DFT results

Formula & Space group & System & Method & Remark & Result & lab value \\
\hline
tetragonal Ti$_2$TaScP$_2$ & I4mm & - & DFT (PBEsol) & - & c$_{33}$ 343.3 GPa; c$_{44}$ 92.91 GPa; direction-averaged Drude plasma frequency 3.119 eV; free-carrier plasma energy in the ab plane 3.749 eV; intraband plasma frequency ω$_p$ (E ∥ c) 1.028 eV; ρ × λ (directional average) 19.23 10⁻¹⁶ Ω m² & - \\
monoclinic Pd$_2$K$_4$S$_3$O$_3$ & Cm & - & DFT (PBEsol) & doubtful & average electronic part of the relative permittivity 8.764; static refractive index n(0) averaged over directions 2.960 & - \\
cubic PdIn$_7$Au$_4$ & P$\bar{4}$3m & - & r2SCAN+SOC & - & mean density of states in a window of roughly ±0.4 eV centred on E$_F$ 0.386 states/eV per atom & - \\
RbAg2RhF6 & R-3 & +1.6% biaxial strain in the (11-20) plane & r2SCAN meta-GGA & - & c-axis length 14.75 Å; density 5.142 g/cm3; mean nearest-neighbour (NN) spacing 2.133 Å; minimum first-shell distance around Ag 2.329 Å; longest Ag bond length in the first coordination shell 2.353 Å; ε$_{zz}$ (z normal to the (11$\bar{2}$0) plane) -1.788 % & - \\
monoclinic Mg$_7$CaSeSTe$_6$ & Pm & - & DFT (PBEsol) & - & reciprocal of the direction-averaged inverse hole effective mass 1.240 m_e; G$_{VRH}$ 9.82 GPa; Young's modulus E in the Hill approximation 27.10 GPa; highest Γ-point phonon frequency of the simulation cell 319.6 cm^-1; isotropic Poisson ratio (VRH) 0.380; polycrystalline longitudinal sound velocity 3.780 km s⁻¹ & - \\
monoclinic TaYBa$_2$O$_6$ & C2/m & - & M05 & - & calculated minimum vertical band gap 6.199 eV & TaYBa2O6 (Fm-3m): band gap 4.6 eV (powder, diffuse reflectance) \\
Ti2Au2Cu2InAl & P-4m2 & - & DFT (PBEsol) & without LO-TO splitting & highest phonon wavenumber at q = 0 (without LO–TO splitting) 282 cm^-1 & - \\
monoclinic Y$_2$NBr$_3$ & C2/m & - & DFT (PBEsol) & - & electron band mass 1.40 m_e & - \\
tetragonal CuNiTe & P4/nmm & - & HSE06 hybrid DFT & - & K$_0$ 101 GPa & - \\
monoclinic Sr$_2$SiSe$_5$ & Cm & - & DFT-LDA & - & formation energy -1.13 eV/atom & - \\
trigonal MoTaS$_3$Te & P3m1 & +1% biaxial strain in the (0001) plane & r2SCAN+rVV10 & doubtful: a missing or small moment may come from starting with too little spin, or none & net spin moment 0.00 μ_B/atom & - \\
trigonal AlRhW & P3$_1$12 & - & SevenNet-l3i5 (machine-learned potential) & - & G$_{VRH}$ 50.78 GPa; Young's modulus E in the Hill approximation 141.6 GPa; c$_{11}$ 291.3 GPa; c$_{12}$ 184.9 GPa; c$_{13}$ 167.3 GPa; c$_{33}$ 395.9 GPa & - \\